Calculated properties

With r2SCAN meta-GGA, we obtain for Pt5Cd2AlSi7 (C2/c) a volume per atom of 16.9 Å³/atom.

Calculations on Ba1 Co5 La2 Ni1 Si6 (#119) with r2SCAN meta-GGA yield a volume per atom of 17.2 Å³/atom.

With r2SCAN meta-GGA, we obtain for titania (TiO2) (#92) a volume per atom of 12.1 Å³/atom. When TiO2 (P42/mnm) is measured, the volume is 10.41 Å³/atom (diffraction).

Calculations on Ni2 O7 Y2 (#227) with B3LYP yield a volume per atom of 10.9 Å³/atom.

Calculations on Al10 Ca4 Ir1 La6 Pd39 (#47) with r2SCAN meta-GGA yield a volume per atom of 16.7 Å³/atom.

With r2SCAN+rVV10, we obtain for Al1 Na1 Se5 Zn3 (#19) a volume per atom of 22.5 Å³/atom.

With r2SCAN meta-GGA, we obtain for Be2 Co3 Ni1 Si2 (#224) a volume per atom of 9.6 Å³/atom.

Calculations on Na6 O8 W1 (#157) with r2SCAN meta-GGA yield a volume per atom of 13.5 Å³/atom.

Calculations on Cu3 H1 Rh1 (#186) with r2SCAN meta-GGA yield a volume per atom of 10.2 Å³/atom.

With r2SCAN meta-GGA, we obtain for Au4 Ti5 (#129) a volume per atom of 16.9 Å³/atom.

Calculations on As1 Fe9 Ge2 (#194) with r2SCAN meta-GGA yield a volume per atom of 12.4 Å³/atom.

Calculations on Cu2 Si2 Zr1 (#63) with r2SCAN meta-GGA yield a volume per atom of 14.7 Å³/atom.

With r2SCAN meta-GGA, we obtain for tungsten disilicide (WSi2) (#70) a volume per atom of 13.3 Å³/atom. When WSi2 (I4/mmm) is measured, the volume is 13.48 Å³/atom (diffraction).

With HSE06+D3, we obtain for AgPt17S36 (P-3m1) a volume per atom of 16.7 Å³/atom.

With r2SCAN meta-GGA, we obtain for La12 O24 Sn2 Sr1 Tc1 (#146) a volume per atom of 17.4 Å³/atom.

With r2SCAN+rVV10, we obtain for Al3 N12 Na2 Rb1 Ti6 (#164) a volume per atom of 10.3 Å³/atom.

With r2SCAN meta-GGA, we obtain for F4 K1 S2 U2 (#139) a volume per atom of 17.4 Å³/atom.

With r2SCAN meta-GGA, we obtain for AcRh2Si2 (I4/mmm) a volume per atom of 18.9 Å³/atom.

Calculations on lithium titanium silicate (Li2TiSiO5) (#129) with r2SCAN meta-GGA yield a volume per atom of 10.1 Å³/atom.

Calculations on hafnium monosilicide (HfSi) (#63) with r2SCAN meta-GGA yield a volume per atom of 16.9 Å³/atom. Measurements on HfSi (Pnma) find a volume of 16.97 Å³/atom (diffraction).

With HSE06 hybrid DFT, we obtain for Ge3 O8 Zn2 (#212) a volume per atom of 10.7 Å³/atom. When it is measured, the volume is 10.65 Å³/atom (diffraction).

With r2SCAN meta-GGA, we obtain for K2 Mg5 O30 Sb8 Sr2 Ti1 (#143) a volume per atom of 13.2 Å³/atom.

With r2SCAN+rVV10, we obtain for Ge1 Sb6 Te12 Ti1 (#156) a volume per atom of 32.5 Å³/atom.

Calculations on Cs1 I1 Xe34 (#187) with rev-vdW-DF2 yield a volume per atom of 57.7 Å³/atom.

Calculations on C3 U1 Zr2 (#71) with r2SCAN meta-GGA yield a volume per atom of 13.8 Å³/atom.

With r2SCAN meta-GGA, we obtain for As1 Hf1 Rb1 S1 (#160) a volume per atom of 25.7 Å³/atom.

With r2SCAN meta-GGA, we obtain for Cd3 Ru2 Ti2 V3 (#123) a volume per atom of 16.2 Å³/atom.

With r2SCAN meta-GGA, we obtain for Cu3MgGaGeO6 (C2) a volume per atom of 10.9 Å³/atom.

With r2SCAN meta-GGA, we obtain for Sc3Sn2N2 (R-3m) a volume per atom of 16.4 Å³/atom.

Calculations on Ca1 Lu5 O18 Sc5 Si1 (#8) with r2SCAN0 yield a volume per atom of 12.6 Å³/atom.

Calculations on K7CuTa8O24 (P4mm) with r2SCAN meta-GGA yield a volume per atom of 12.7 Å³/atom.

Calculations on Ba1 Ga5 La2 (#166) with r2SCAN+rVV10 yield a volume per atom of 27.1 Å³/atom.